| compound | space group | method | ΔEf [eV atom⁻¹] | experimental value |
|---|---|---|---|---|
| TlAgTe | P2_13 | DFT (r2SCAN) | -0.22 | TlAgTe (Pnma): formation enthalpy = -63.59 kJ/mol, or -0.2197 eV/atom (298 K, EMF) |